DFT-r2SCAN predicts that Ti4TaV (C2/m) has a volume of 17.1 Å³ per atom.
DFT-r2SCAN predicts that Hf3SnO8 (P2) has a volume of 12.1 Å³ per atom.
r2SCAN+rVV10 predicts that Cd2Sn2AsP3 (C2) has a volume of 25.9 Å³ per atom.
DFT-r2SCAN gives DyPdTl (P-62m) a volume of 21.9 Å³ per atom. Measurements on it find a volume of 21.39 Å³/atom (diffraction).
DFT-HSE06 gives CuCd2AlS4 (I-4) a volume of 21.8 Å³ per atom.
r2SCANh predicts that LaIrO4 (P21/c) has a volume of 13.2 Å³ per atom.
r2SCAN+rVV10 gives Sb(N3)3 (P-1) a volume of 14.1 Å³ per atom.
r2SCAN+rVV10 gives ZrSnTe (P4/nmm) a volume of 24.2 Å³ per atom.
DFT-HSE06 predicts that BaSrLa4O8 (Pmc21) has a volume of 17.4 Å³ per atom.
DFT-r2SCAN gives Sr2CuO4 (I4/mmm) a volume of 13.0 Å³ per atom.
r2SCANh predicts that SrZn7Si8Sb4As12 (P1) (treated as non-magnetic) has a volume of 23.4 Å³ per atom.
DFT-r2SCAN gives hexagonal HfB2 a volume of 9.9 Å³ per atom. In experiments on it, the volume is 9.90 Å³/atom (diffraction).
r2SCAN+rVV10 gives ThFe2SiC (Cmcm) (treated as non-magnetic) a volume of 13.8 Å³ per atom.
DFT-r2SCAN predicts that Th3B2N3 (Cmmm) has a volume of 14.5 Å³ per atom.
DFT-r2SCAN predicts that Ti5Te4 (I4/m) has a volume of 23.2 Å³ per atom. Experiment gives it a volume of 21.65 Å³/atom (diffraction).
r2SCAN+rVV10 gives Zr3InN (Pm-3m) a volume of 18.2 Å³ per atom.
DFT-r2SCAN gives Sc7Ni2Te2 (Imm2) a volume of 21.5 Å³ per atom.
DFT-r2SCAN gives CaAgF5 (P-1) a volume of 16.2 Å³ per atom.
DFT-r2SCAN gives KNa2AsO4 (I-42m) a volume of 14.8 Å³ per atom.
DFT-PBEsol predicts that Pd6AuZn (Fm-3m) has a volume of 14.7 Å³ per atom.
r2SCAN+rVV10 predicts that TlPrS2 (R-3m) has a volume of 28.1 Å³ per atom.
DFT-r2SCAN gives MgPt5Si (P4/mmm) a volume of 15.4 Å³ per atom.
r2SCAN+D4 predicts that Sb4S3 (R-3m) has a volume of 26.7 Å³ per atom.
DFT-HSE06 predicts that Sr5B4TeO14 (P4/mnc) has a volume of 12.7 Å³ per atom. When it is measured, the volume is 12.52 Å³/atom (293 K, diffraction).